Hf4TiCN4 (Cm), neutral hafnium vacancy (site 4 of 4), 30-atom cell by GGA-PBE (remark: doubtful: the average over energy may be far from the value at the Fermi level itself, and can even change the other way) → mean density of states in a window of roughly ±0.4 eV centred on E_F 0.269 states/eV per atom
BiSb5Se3Te6 (Cm) by PET-OMat-S+D3(BJ) (machine-learned potential) → min. optical phonon freq. at Γ (imag. as negative) 40.54 cm-1
pyrite-type NiS2 (Pa-3), (110) surface, 3.9 Å film by revPBE (remark: doubtful: it includes the strain energy of another functional's geometry) → surface energy γ 0.3 J m⁻²
Heusler LiAg2Sn, (110) surface, 9.3 Å film by GGA-PBEsol → workfunction 4.2 eV
lonsdaleite Si by GFN1-xTB (tight binding) → volume per atom 22 Å³ per atom [lab value: Si (Fd-3m): volume = 20.02 Å³/atom (diffraction)]
Zr2Ga (I4/mcm), (100) surface, 6.6 Å film by PET-MAD-S 1.6 (machine-learned potential) → surface energy γ 2.2 J m⁻²
SnSb2Te4, neutral antimony-on-tin antisite in a sheet, 28-atom cell, from the pure elements by vdW-DF (remark: doubtful: it includes the strain energy of another functional's geometry) → energy of formation 1.1 eV
thorite (ThSiO4) by r²SCAN → bulk modulus 177 GPa
WFeCo2P2 (Pmn21), (100) surface, 5.4 Å film by GGA-PBEsol → workfunction 4.9 eV
Y2O3 (R-3c), (0001) surface, 12.7 Å film by HSE06@PBE → E_vac − E_VBM 4.7 eV
Hg2ZnTeS2 (Imm2) by Stillinger-Weber (force field) → volume per atom 26 Å³ per atom
ordered Mg0.8Zn0.2O (I4/mmm), (110) surface, 8.5 Å film by GGA-PBEsol → average distance from each atom to its closest neighbor 2.096 angstrom, separation of the film's two opposite outermost atomic planes 6.505 angstrom, shortest interatomic distance 2.083 angstrom